Formula & Space group & System & Functional & Net moment [μB/atom] & experimental value \\
\hline
L10 FePt & No. 123 & +1.5% biaxial strain in the (001) plane & DFT (PBEsol) & 1.6 & unstrained FePt (P4/mmm): net moment = 1.7 μB/atom \\